{"formula": "NaCeP2Se6", "sg": "P2_1/c, monoclinic", "measured": "volume 25.52 Å³/atom (293 K, diffraction)", "xc": "DFT-PBEsol", "cell volume per atom [Å³ per atom]": 24.7}
{"formula": "rock-salt potassium hydride", "measured": "a = 5.7 Å (B1)", "xc": "r2SCAN+D4", "lattice parameter a [Å]": 5.628}
{"formula": "SmBiW2O9", "sg": "Pnma", "measured": "volume 14.09 Å³/atom (293 K, diffraction)", "xc": "DFT-r2SCAN", "cell volume per atom [Å³ per atom]": 14.2}
{"formula": "TiBe12", "sg": "I4/mmm", "xc": "B3LYP", "magnetic moment per atom [Bohr magnetons per atom]": 0.00}
{"formula": "IrSe2", "sg": "Pnma", "measured": "a = 20.94, b = 3.74, c = 5.93 Å (diffraction, on the paper's own axes)", "xc": "vdW-DF3-opt2", "lattice parameter a [Å]": 21.101, "unit-cell parameter b [Å]": 3.779, "c-axis lattice parameter [Å]": 5.980}
{"formula": "monoclinic gallium sesquioxide", "measured": "static permittivity 10.2 (β, 297 K, at 5 to 500 kHz)", "xc": "DFT-PBE", "static relative permittivity": 12.3}
{"formula": "C14 TiCr2", "xc": "SCAN", "formation enthalpy [eV/atom]": 0.09}
{"formula": "B2 ScIr", "sg": "Pm-3m, cubic", "measured": "volume 16.48 Å³/atom (diffraction)", "xc": "DFT-PBEsol", "cell volume per atom [Å³ per atom]": 16.2}
{"formula": "natalyite (NaVSi2O6)", "xc": "r2SCAN+rVV10", "remark": "in its own antiferromagnetic order", "magnetic moment per atom [Bohr magnetons per atom]": 0.00}
{"formula": "LiBa4Ta3O12", "sg": "P6_3mc, hexagonal", "measured": "LiBa4Ta3O12 (8H): static permittivity 28 (polycrystal, 298 K)", "xc": "PBE0", "static relative permittivity": 38.7}
{"formula": "cervantite (antimony dioxide)", "measured": "band gap 3.26 eV (powder, UV-vis absorption at room temperature)", "xc": "vdW-DF-cx", "theoretical bandgap [eV]": 2.10}
{"formula": "BaCoF4", "sg": "Cmc2_1, orthorhombic", "measured": "a = 4.21, b = 14.628, c = 5.852 Å (diffraction, on the paper's own axes)", "xc": "B3LYP", "lattice parameter a [Å]": 4.211, "unit-cell parameter b [Å]": 14.962, "c-axis lattice parameter [Å]": 5.973}
{"formula": "spherocobaltite (cobaltous carbonate)", "xc": "r2SCAN+D4", "Co spin moment [μB]": 2.58}
{"formula": "marcasite-type iron diselenide", "measured": "bulk modulus 121.6 GPa (marcasite-type orthorhombic, single crystal, 300 K, single-crystal X-ray microdiffraction in diamond anvil cell)", "xc": "optB88-vdW", "bulk modulus K [GPa]": 118}
{"formula": "cubic potassium trifluoromanganate", "xc": "r2SCAN+D3", "theoretical direct band gap [eV]": 3.43}
{"formula": "paraelectric antimony sulphoiodide", "measured": "SbSI (phase not stated): refractive index 3.8 (greatest principal value)", "xc": "RPBE", "remark": "it relaxed far from the starting structure; of the electrons alone, at long wavelengths", "refractive index n": 2.19, "birefringence magnitude": 1.25}
{"formula": "Sc2Co", "sg": "I4/mcm, tetragonal", "measured": "formation enthalpy -80.09 kJ/mol (powder, direct synthesis calorimetry)", "xc": "vdW-DF3-opt2", "formation enthalpy [eV/atom]": -0.29}
{"formula": "α-Zn3P2", "sg": "P42/nmc", "measured": "formation enthalpy -165.3 kJ/mol (298 K)", "xc": "revPBE", "formation enthalpy [eV/atom]": -0.21}
{"formula": "YNiSb", "sg": "F-43m, cubic", "xc": "vdW-DF3-opt2", "theoretical direct band gap [eV]": 1.18}
{"formula": "LaOBr", "sg": "P4/nmm", "case": "on the r2SCAN structure", "measured": "optical gap 5.35 eV (powder, diffuse reflectance edge)", "xc": "DFT-HSE06", "theoretical direct band gap [eV]": 5.30}
{"formula": "half-Heusler titanium nickel stannide", "sg": "F-43m, cubic", "xc": "r2SCAN0", "theoretical direct band gap [eV]": 2.43}
{"formula": "K2Hg3Sn2S8", "sg": "Aea2, orthorhombic", "case": "on the r2SCAN+rVV10 structure", "measured": "band gap 2.39 eV (α, orthorhombic)", "xc": "PBE0", "theoretical bandgap [eV]": 2.82}
{"formula": "lithium yttrium tetrafluoride", "sg": "I4_1/a, tetragonal", "measured": "a = 5.168, c = 10.736 Å (scheelite, single crystal)", "xc": "RPBE", "lattice parameter a [Å]": 5.316, "c-axis lattice parameter [Å]": 10.978}
{"formula": "chalcopyrite ZnSiP2", "sg": "I-42d", "measured": "band gap 2.1 eV (chalcopyrite)", "xc": "r2SCAN0", "theoretical bandgap [eV]": 2.78}
{"formula": "NaClO3", "sg": "P213", "measured": "volume 14.12 Å³/atom (diffraction)", "xc": "DFT-r2SCAN", "cell volume per atom [Å³ per atom]": 14.0}
{"formula": "wolframite-type MgWO4", "sg": "P2/c", "case": "on the r2SCAN structure", "measured": "refractive index 2.167 (at 1064 nm, greatest principal value, prisms)", "xc": "r2SCAN with independent particles and HSE06's gap, at long wavelengths", "refractive index n": 2.10, "birefringence magnitude": 0.102}
{"formula": "TiOCl", "sg": "Pmmn", "xc": "DFT-PBE", "remark": "from a calculation that gave no moduli", "elastic constant C11 [GPa]": 121, "elastic constant C12 [GPa]": -1.7, "elastic constant C13 [GPa]": 1.3, "elastic constant C33 [GPa]": 2.7, "elastic constant C44 [GPa]": 0.7, "elastic constant C66 [GPa]": 36.9}
{"formula": "PbFeO(BO3)", "sg": "Pnma, orthorhombic", "xc": "optB86b-vdW", "bulk modulus K [GPa]": 77}
{"formula": "tolbachite (copper dichloride)", "xc": "vdW-DF-cx", "remark": "in its own antiferromagnetic order", "magnetic moment per atom [Bohr magnetons per atom]": 0.00}
{"formula": "CoSb2O6", "sg": "P42/mnm", "measured": "volume 11.14 Å³/atom (diffraction)", "xc": "DFT-PBE", "cell volume per atom [Å³ per atom]": 11.7}
{"formula": "niobium(V) iodide", "sg": "P-1, triclinic", "measured": "NbI5 (phase not stated): formation enthalpy -268.6 kJ/mol (298 K)", "xc": "PBE+D3", "formation enthalpy [eV/atom]": -0.40}
{"formula": "hexagonal chromium disilicide", "measured": "smallest direct gap 0.67 eV (optical absorption)", "xc": "MS2", "theoretical direct band gap [eV]": 0.98}